Simulation summary

[r2SCAN+D3(BJ)] rhombohedral KYS₂ (space group R3̄m, rhombohedral), (112̄0) face, film thickness 6.1 Å: electron affinity χ = 2.29 eV
[r2SCAN+D3(BJ)] CdMgAl2Ga2O8 (space group Imm2) (remark: doubtful: it includes the strain energy of another functional's geometry): E_f = -2.55 eV per atom
[GGA-PBEsol] monoclinic Li₂VMoO₄ (space group C2/m, monoclinic), (010) face, film thickness 5.5 Å: mean NN distance = 1.921 Å, film thickness measured between the outermost atomic centers = 4.239 Å, smallest interatomic separation = 1.851 Å
[r²SCAN] monoclinic Na₃ScCl₆ (space group P2₁/c, monoclinic), Zr atom occupying a Sc lattice site (Zr_Sc), on 1 of 4 sublattice sites: net μ_spin per cell = 1 μB, highest spin moment of any atom = 0.567 μB
[GGA-PBEsol] MgO, (110) film, about 7 Å thick, with Zn for the outermost Mg: mean NN distance = 2.054 Å, thickness d from the bottommost to the topmost atom = 5.858 Å, first-neighbor distance from a substitutional site to the film's host atoms = 2.060 Å
[GGA-PBEsol] CuSnO2 (space group P4/nmm), (100) surface, 5.7 Å film: mean density of states in a window of roughly ±0.2 eV centred on E_F = 0.400 states/eV per atom
[GGA-PBE] cubic Al₄P₃N (space group P4̄3m, cubic): incompressibility = 96 GPa
[PET-MAD-S 1.6 (machine-learned potential)] tetragonal LaPt₂Si₂ (space group P4/nmm, tetragonal), (110) face, film thickness 6.4 Å: E_surf = 1.29 J/m2
[LDA] rhombohedral ordered AlP₀.₅As₀.₂₅Sb₀.₂₅ (space group R3m, rhombohedral), (112̄0) face, film thickness 4.1 Å (remark: doubtful: it includes the strain energy of another functional's geometry): E_surf = 0.69 J/m2
[revPBE] tetragonal PdAu (space group P4/nmm, tetragonal), (100) face, film thickness 5.7 Å (remark: doubtful: it includes the strain energy of another functional's geometry): E_surf = 0.96 J/m2
[GGA-PBEsol] hexagonal ScHf₅ (space group P6̄2m, hexagonal), Nb atom occupying a Sc lattice site (Nb_Sc), on 1 of 6 sublattice sites: lattice parameter a = 5.471 Å, lattice parameter c = 4.979 Å, mean dopant–neighbour distance over the 12 closest atoms = 3.103 Å, per-atom volume change ΔV/V_0 = -0.627 %
[GGA-PBEsol] PdAuSn₈, (010)-oriented film, ≈12-Å-thick layer with the outermost Sn substituted by Bi, indices in the ordered crystal's lattice basis: mean NN distance = 2.831 Å, thickness d from the bottommost to the topmost atom = 9.102 Å, first-neighbor distance from a substitutional site to the film's host atoms = 2.913 Å
[revTPSS] Hf3Zr3C2N4 (space group Pm) (remark: doubtful: it includes the strain energy of another functional's geometry): energy relative to the composition-weighted average of Hf₃CN₂ and Zr₃CN₂ in their P21/m forms = 4.772 meV per atom
[r²SCAN] tetragonal Lu₂Pd₂Pb (space group P4/mbm, tetragonal), (100) face, film thickness 7.7 Å: E_surf = 1.25 J/m2
[PET-OMat-S (machine-learned potential)] Hf2SnSiO8 (space group I-4m2), neutral Sn vacancy, 48-atom cell, from the pure elements: defect formation energy = 9.18 eV
[PBE+D3(BJ)] Sb₂Te₃, nanosheet: calculated largest energy gap near the Fermi level = 0.781 eV, calculated HOMO-LUMO gap = 0.781 eV
[GGA-PBEsol] orthorhombic K₂PO₃F (space group Pnma, orthorhombic): calculated largest energy gap near the Fermi level = 4.609 eV, calculated HOMO-LUMO gap = 4.609 eV
[r²SCAN] orthorhombic In₆P₅As (space group C222, orthorhombic), neutral vacancy on the In sublattice (V_In) (next to 4 P), 24-atom supercell (remark: doubtful: the moment doesn't fit the electron count, so bands are partly filled on this k-mesh): net μ_spin per cell = 1.101 μB, highest spin moment of any atom = 0.229 μB
[GGA-PBE] orthorhombic GaAl₂PAs₂ (space group Imm2, orthorhombic), (010) face, film thickness 18.0 Å: electron affinity χ = 4.21 eV
[r²SCAN] rock-salt HfC (space group Fm-3m), (001) surface, 20.9 Å film: work function = 4.15 eV; vs experimental value: HfC (Fm-3m): work function 3.47 eV (298 K)
[GGA-PBE] rhombohedral ordered Sn₀.₃₇₅Si₀.₆₂₅ (space group R3m, rhombohedral), neutral vacancy on the Si sublattice (V_Si) (site 5 of 5), 32-atom supercell: average displacement of first-nearest-neighbor atoms away from the defect site = -0.189 Å, displacement d_max of the most displaced host atom = 0.365 Å
[r²SCAN] monoclinic Hf₂Ta₃C₅ (space group C2/m, monoclinic), neutral Ta on the Hf site (Ta_Hf), 30-atom supercell: mean density of states in a window of roughly ±0.4 eV centred on E_F = 0.252 states/eV per atom
[GGA-PBE] rhombohedral LaGaO₃, (112̄0) face, film thickness 8.4 Å: electron affinity χ = 3.49 eV
[rev-vdW-DF2] cubic Li₂ZnGe (space group F4̄3m, cubic), In atom occupying a Zn lattice site (In_Zn), on 1 of 8 sublattice sites (remark: doubtful: it includes the strain energy of another functional's geometry): substitutional energy = 1.12 eV
[GGA-PBE] rhombohedral LuScSbBi (space group R3m, rhombohedral): lowest optical-branch frequency at the BZ center (negative for an imaginary mode) = 91.55 cm-1
[GGA-PBEsol] ordered In₀.₅Ga₀.₅S₀.₅Se₀.₅, nanosheet (remark: doubtful): IP = 5.92 eV
[r²SCAN] L-SbOF, neutral vacancy on the O sublattice (V_O), vs. pure elements, 24 atoms/cell (remark: doubtful: it includes the strain energy of another functional's geometry): defect formation energy = 4.27 eV
[LDA] trigonal ordered CdSe₀.₅Te₀.₅ (space group P3m1, trigonal), (112̄0) face, film thickness 6.6 Å: E_surf = 0.35 J/m2
[LDA] monoclinic Al₄SiO₈ (space group C2/m, monoclinic), (001) face, film thickness 22.3 Å: IP = 6.88 eV
[r²SCAN] tetragonal TiVC₂ (space group P4/mmm, tetragonal), (110) face, film thickness 4.2 Å: mean density of states in a window of roughly ±0.2 eV centred on E_F = 0.415 states/eV per atom
[GGA-PBE] Ruddlesden-Popper Ba₂PbO₄ (space group I4/mmm, tetragonal): volume per atom = 18.3 Å3/atom; vs experimental value: volume 17.53 Å³/atom (diffraction)
[PBEsol+D3(BJ)] α-cristobalite GeO₂, B atom occupying a Ge lattice site (B_Ge), on 1 of 8 sublattice sites: net μ_spin per cell = 1 μB, highest spin moment of any atom = 0.287 μB